Simulation summary

Compound; Space group; System; Method; Remark; Result; experimental value
F6K2Rh (10-10) surface; #164; 4.9 Å film; GGA-PBEsol; -; work function 5.0 eV; -
Hf2S3Se5Sn2; -; freestanding sheet; GGA-PBEsol; -; formation energy -0.8 eV per atom; -
Cl2YZr; #160; freestanding sheet, 1 layer; PBE+D3(BJ); -; "mean distance to the nearest neighbour 2.692 Å; height between the outermost atoms 6.102 Å; lattice constant a 3.535 Å"; -
BaCaO6Ru2; #225; -; GGA-PBE; -; volume 13 Å³ per atom; -
Al3InP4; #215; neutral In vacancy defect (Vac_In), 32-atom cell, from the pure elements; PET-OMat-S (machine-learned potential); -; formation energy 4.3 eV; -
cubic F3KZn; -; neutral K vacancy defect (Vac_K), 35-atom cell; PBEsol0; doubtful; "net spin moment of the cell 0.250 μB; largest spin moment on one atom 0.015 μB"; -
alpha-SnSe; Pnma; sheet, 3 layers; r2SCAN+rVV10; -; electron affinity 3.6 eV; SnSe (orthorhombic (GeS-type, Pnma)): electron affinity = 4.03 eV ((100) face, photoemission plus optical absorption)
STeZn2 (11-20) surface; #156; 4.0 Å film; GGA-PBE; -; electron affinity 2.6 eV; -
AlIn2N5Sc2; #44; neutral N vacancy defect (Vac_N) (site 1 of 5), 30-atom cell, from the pure elements; GGA-PBE; doubtful: it includes the strain energy of another functional's geometry; formation energy 1.7 eV; -
C54 Ge2Ti (001) surface; -; 8.7 Å film; GGA-PBEsol; -; density of states within about 0.2 eV of the Fermi level 0.932 states/eV per atom; -
Hf4TiSnSi2O16; P-4m2; -; MACE-MPA-0 (machine-learned potential); -; formation energy -3.1 eV per atom; -
MgO3Zn2; #164; under +3% of biaxial strain in the (0001) plane ({111} on the underlying cubic axes); GGA-PBEsol; -; "lattice constant a 3.102 Å; lattice constant c 7.174 Å"; -
SZn; #160; Ga atom occupying a Zn lattice site (Ga_Zn) (site 3 of 4), 1 in 16; GGA-PBEsol; -; "lattice constant a 3.804 Å; lattice constant c 37.35 Å; mean distance from the doped site to its 4 nearest neighbours 2.427 Å; change in volume per atom 1.329 %"; -
CHf3N2 (001) surface; #71; 14.5 Å film; r²SCAN; -; surface energy 2.7 J/m²; -
WSSe; R3m; sheet, 4 layers; DFT-LDA; doubtful; electron affinity 5.8 eV; -
CeTe; -; (001)-cut slab, about 12 Å thick, with N for the outermost Te; GGA-PBEsol; -; "mean distance to the nearest neighbour 2.518 Å; height between the outermost atoms 8.616 Å; distance from a replaced site to the nearest atom of the rest of the film 2.036 Å"; -
Hf5ZrC3N3; Cm; -; MACE-MPA-0 (machine-learned potential); -; bulk modulus 267 GPa; -
Ag2P2STe5; #5; -; r²SCAN; doubtful: it includes the strain energy of another functional's geometry; energy of mixing from AgPS3 and AgPTe3 in the C2/m structure 4.918 meV/atom; -
GeRu2Si; #123; As atom occupying a Si lattice site (As_Si), 25% As; GGA-PBEsol; -; density of states within about 0.4 eV of the Fermi level 0.250 states/eV per atom; -
Co3Ge2SiTi3; #143; Pb atom occupying a Ge lattice site (Pb_Ge) (next to 6 Co and 3 Ti), 1 in 6; rSCAN; doubtful: it includes the strain energy of another functional's geometry; substitution energy 2.2 eV; -
Nb2S3Se; #156; neutral S vacancy defect (Vac_S) (site 3 of 3), 24-atom cell; PBE+D3(BJ); -; density of states within about 0.4 eV of the Fermi level 0.580 states/eV per atom; -
AlCoRu; #107; -; MACE-MPA-0 (machine-learned potential); -; formation energy -0.3 eV per atom; -
Ag5In3 (11-20) surface; #164; 7.8 Å film; GGA-PBE; -; "mean distance to the nearest neighbour 2.890 Å; distance between the film's outermost nuclei 6.830 Å; shortest distance between two atoms 2.757 Å"; -
MnP-type IrSi (001) surface; #62; 6.3 Å film; GGA-PBE; doubtful: it includes the strain energy of another functional's geometry; surface energy 2.3 J/m²; -